{"formula": "Hg₃Se₂Te", "sg": "Imm2", "xc": "LDA", "volume [Å³ per atom]": 30.0}
{"formula": "face-centered cubic Rb", "xc": "PBE", "volume [Å³ per atom]": 74.1, "experimental value": "Rb (Im-3m): volume 88.14 Å³/atom (77 K, diffraction)"}
{"formula": "ordered HgSe₀.₅Te₀.₅", "sg": "P4̄m2", "xc": "PBE+D4", "volume [Å³ per atom]": 32.3}
{"formula": "AlP", "sg": "P6₃/mmc", "xc": "PET-OMat-S (machine-learned potential)", "volume [Å³ per atom]": 19.9}
{"formula": "Cs₃LuBr₆", "sg": "Fm3̄m", "case": "under an applied pressure of 1.5 GPa", "xc": "PET-OMAD-S (machine-learned potential)", "volume [Å³ per atom]": 39.9}
{"formula": "quartz-type GaPO₄", "xc": "r2SCAN+D3(BJ)-ATM", "volume [Å³ per atom]": 12.6, "experimental value": "volume 12.60 Å³/atom (173 K, diffraction)"}
{"formula": "MgSiO₃", "sg": "Cm", "case": "under an applied pressure of 5 GPa", "xc": "r2SCAN", "volume [Å³ per atom]": 9.4, "experimental value": "MgSiO3 (Pbca) at ambient pressure: volume 10.42 Å³/atom (diffraction)"}
{"formula": "Fe5Co2Pd2Pt", "sg": "Amm2", "xc": "PBEsol", "volume [Å³ per atom]": 12.5}
{"formula": "ordered Mg₀.₅Zn₀.₅Te", "sg": "P3m1", "xc": "PBEsol", "volume [Å³ per atom]": 30.6}
{"formula": "ordered InP₀.₅As₀.₅", "sg": "P3m1", "case": "P3m1-ordered, unlike-pair fraction 50%", "xc": "PBEsol", "volume [Å³ per atom]": 26.8}
{"formula": "NiCu₂", "sg": "I4/mmm", "case": "-0.8% (001) biaxial strain", "xc": "PET-MAD-S 1.6 (machine-learned potential)", "volume [Å³ per atom]": 11.0}
{"formula": "HfGePbO₆", "sg": "P2", "xc": "PET-OMAD-S+D3(BJ) (machine-learned potential)", "volume [Å³ per atom]": 21.4}
{"formula": "In₂GaAlN₄", "sg": "Pm", "xc": "GFN1-xTB (tight binding)", "volume [Å³ per atom]": 14.9}
{"formula": "K₂Te", "sg": "Fm3̄m", "xc": "PET-OMAD-S+D3(BJ) (machine-learned potential)", "volume [Å³ per atom]": 41.2, "experimental value": "volume 46.50 Å³/atom (diffraction)"}
{"formula": "Zr₂VRu₃Si₃", "sg": "Amm2", "case": "-1.5% [100] uniaxial strain", "xc": "PBEsol", "volume [Å³ per atom]": 14.8}
{"formula": "Li₃Zn", "sg": "Fm3̄m", "xc": "PET-OMAD-S (machine-learned potential)", "volume [Å³ per atom]": 15.8}
{"formula": "TiAuCu₂", "sg": "P4/mmm", "case": "-1% (001) biaxial strain", "xc": "MACE-MPA-0 (machine-learned potential)", "volume [Å³ per atom]": 14.6}
{"formula": "Ruddlesden-Popper Sr₂TiO₄", "case": "under an applied pressure of 8 GPa", "xc": "CHGNet 0.3.0 (machine-learned potential)", "volume [Å³ per atom]": 13.2, "experimental value": "Sr2TiO4 (I4/mmm) at ambient pressure: volume 13.58 Å³/atom (diffraction)"}
{"formula": "PdNiGe", "sg": "P4/nmm", "xc": "PBEsol", "volume [Å³ per atom]": 13.3}
{"formula": "ordered Sn₀.₅Ge₀.₅", "sg": "I2₁2₁2₁", "xc": "PBEsol", "volume [Å³ per atom]": 28.5}
{"formula": "Rb2S3", "sg": "Cmc21", "case": "+0.5% biaxial strain in the (100) plane", "xc": "PET-OMat-S (machine-learned potential)", "volume [Å³ per atom]": 32.3, "experimental value": "unstrained Rb2S3 (Cmc21): volume 30.28 Å³/atom (diffraction)"}
{"formula": "Ti₄CN₂", "sg": "I4/mmm", "xc": "PBE", "volume [Å³ per atom]": 11.1}
{"formula": "ZnGaAlSe₄", "sg": "I4̄", "case": "under an applied pressure of 0.5 GPa", "xc": "r2SCAN", "volume [Å³ per atom]": 23.9}
{"formula": "W2MoCrC4", "sg": "Pmm2", "case": "-1% biaxial strain in the (001) plane", "xc": "MACE-MPA-0 (machine-learned potential)", "volume [Å³ per atom]": 9.8}
{"formula": "NbFe6Ge6", "sg": "P6/mmm", "case": "spins alternating (0001) planes", "xc": "PBE", "volume [Å³ per atom]": 13.6, "experimental value": "NbFe6Ge6 (P6/mmm): volume 13.40 Å³/atom (diffraction)"}
{"formula": "Al₈AsP₃Sb₄", "sg": "R3m", "case": "+1% [112̄0] uniaxial strain", "xc": "SevenNet-0 (machine-learned potential)", "volume [Å³ per atom]": 25.3}
{"formula": "AuCuI₂", "sg": "R3m", "case": "under an applied pressure of 1.5 GPa", "xc": "PBE", "volume [Å³ per atom]": 30.1}
{"formula": "InSnTe₂", "sg": "P4/mmm", "xc": "LAK", "volume [Å³ per atom]": 33.9}
{"formula": "LiMg₆MnO₈", "sg": "P4/mmm", "case": "+2% (100) biaxial strain", "xc": "PET-OMat-S (machine-learned potential)", "volume [Å³ per atom]": 9.8}
{"formula": "Li₃Sn₂Bi₂", "sg": "C2/m", "xc": "PBEsol", "volume [Å³ per atom]": 23.2}
{"formula": "YTaO₄", "sg": "P2₁", "case": "+2.4% (001) biaxial strain", "xc": "PBEsol", "volume [Å³ per atom]": 12.0, "experimental value": "unstrained YTaO4 (P2/c): volume 12.22 Å³/atom (diffraction)"}
{"formula": "TiRe", "sg": "Cmmm", "xc": "PBE", "volume [Å³ per atom]": 15.2, "experimental value": "TiRe (Pm-3m): volume 15.16 Å³/atom (diffraction)"}